Computed values

Ca1 Cu1 O2 (#123) / DFT-LDA / cell parameter a 3.786 angstrom / lattice constant c 3.097 angstrom / volumetric mass density 5.074 g/cm^3 / avg. NN distance rNN 2.031 angstrom / smallest first-neighbour distance of calcium 2.446 angstrom / maximum distance from Ca to its first-shell neighbors 2.446 angstrom [experimental value: a = 3.85, c = 3.16 Å (tetragonal)]
Fe2 Si5 (#123) / GGA-PBE / cell parameter a 2.683 angstrom / lattice constant c 25.70 angstrom / volumetric mass density 4.524 g/cm^3 / avg. NN distance rNN 2.358 angstrom
HfNbTi2O8 (Pmmm) / r²SCAN / cell parameter a 3.063 angstrom / lattice parameter b 6.620 angstrom / lattice constant c 6.713 angstrom / volumetric mass density 6.040 g/cm^3 / avg. NN distance rNN 2.002 angstrom
C3 Hf1 Ta2 (#71) / DFT-LDA / cell parameter a 3.151 angstrom / lattice parameter b 4.462 angstrom / lattice constant c 9.461 angstrom / volumetric mass density 14.39 g/cm^3 / avg. NN distance rNN 2.217 angstrom / smallest first-neighbour distance of tantalum 2.212 angstrom
As1 La2 O8 Ta1 (#8), (001) biaxial strain, ε = -1% / GGA-PBEsol / cell parameter a 13.95 angstrom / lattice parameter b 3.868 angstrom / lattice constant c 5.614 angstrom / volumetric mass density 7.264 g/cm^3 / avg. NN distance rNN 1.966 angstrom / smallest first-neighbour distance of oxygen 1.788 angstrom
zeta-Fe2N-type W2C, (001) biaxial strain, ε = -1.6% / GGA-PBE / cell parameter a 4.674 angstrom / lattice parameter b 6.005 angstrom / lattice constant c 5.303 angstrom / volumetric mass density 16.94 g/cm^3 / avg. NN distance rNN 2.099 angstrom / smallest first-neighbour distance of carbon 2.099 angstrom [experimental value: W2C (Pbcn): a = 4.719, b = 6.017, c = 5.181 Å (single crystal, single-crystal X-ray diffraction, on the paper's own axes); unstrained W2C (hexagonal close-packed, P63/mmc): density 17.34 g/cm³ (X-ray density)]
As2 O6 Pb1 (#162) / GGA-PBEsol / cell parameter a 4.909 angstrom / lattice constant c 5.485 angstrom / volumetric mass density 6.572 g/cm^3 / avg. NN distance rNN 1.926 angstrom / smallest first-neighbour distance of oxygen 1.849 angstrom / maximum distance from O to its first-shell neighbors 1.849 angstrom [experimental value: a = 4.87, c = 5.49 Å (PbSb2O6 type), density 6.42 g/cm³ (288 K, specific gravity 15/15 C, crystalline salt)]
L11 NiCu / GGA-PBEsol / cell parameter a 2.472 angstrom / lattice constant c 12.20 angstrom / volumetric mass density 9.437 g/cm^3 / avg. NN distance rNN 2.472 angstrom / shortest distance between nickel and a neighbouring atom 2.472 angstrom
Al9 Fe3 Tm2 (#63) / GGA-PBE / cell parameter a 12.67 angstrom / lattice parameter b 7.494 angstrom / lattice constant c 9.349 angstrom
rock-salt ScS (#225) / GGA-PBE / cell parameter a 5.222 angstrom / volumetric mass density 3.593 g/cm^3 / avg. NN distance rNN 2.611 angstrom / smallest first-neighbour distance of scandium 2.611 angstrom / maximum distance from Sc to its first-shell neighbors 2.611 angstrom [experimental value: a = 5.192 Å (NaCl type), density 3.66 g/cm³ (NaCl type, 298 K)]
MoCoAl10 (R-3), +2.4% biaxial strain in the (0001) plane / GGA-PBEsol / cell parameter a 4.998 angstrom / lattice constant c 25.47 angstrom / volumetric mass density 3.840 g/cm^3 / avg. NN distance rNN 2.651 angstrom / smallest first-neighbour distance of molybdenum 2.700 angstrom / maximum distance from Mo to its first-shell neighbors 2.886 angstrom
ordered W0.5Mo0.5N (#194) / GGA-PBE / cell parameter a 2.864 angstrom / lattice constant c 11.48 angstrom / volumetric mass density 12.54 g/cm^3 / avg. NN distance rNN 2.168 angstrom
MgZnO2 (R-3m) / GGA-PBE / cell parameter a 3.042 angstrom / lattice constant c 14.81 angstrom / volumetric mass density 5.108 g/cm^3 / avg. NN distance rNN 2.135 angstrom / smallest first-neighbour distance of magnesium 2.122 angstrom / maximum distance from Mg to its first-shell neighbors 2.122 angstrom
K2TiMoO6 (P4/mmm) / r²SCAN / cell parameter a 3.906 angstrom / lattice constant c 7.912 angstrom / volumetric mass density 4.374 g/cm^3 / avg. NN distance rNN 2.082 angstrom / smallest first-neighbour distance of oxygen 1.870 angstrom / maximum distance from O to its first-shell neighbors 2.086 angstrom
Bi4 Cd1 Ga4 Pt1 (#21), at 4.5 GPa / GGA-PBEsol / cell parameter a 6.442 angstrom / lattice parameter b 11.55 angstrom / lattice constant c 6.202 angstrom / volumetric mass density 10.24 g/cm^3 / avg. NN distance rNN 2.756 angstrom / mean bond length between the Pt site and its 8 nearest neighbours 2.754 angstrom
alpha-Ta5Si3 (#140), (001) biaxial strain, ε = -0.5% / DFT-LDA / cell parameter a 6.445 angstrom / lattice constant c 11.80 angstrom / volumetric mass density 13.40 g/cm^3 / avg. NN distance rNN 2.534 angstrom / smallest first-neighbour distance of silicon 2.375 angstrom / maximum distance from Si to its first-shell neighbors 2.951 angstrom [experimental value: unstrained Ta5Si3 (T1, tetragonal, I4/mcm): a = 9.88 Å; unstrained Ta5Si3 (tetragonal, I4/mcm): density 12.66 g/cm³]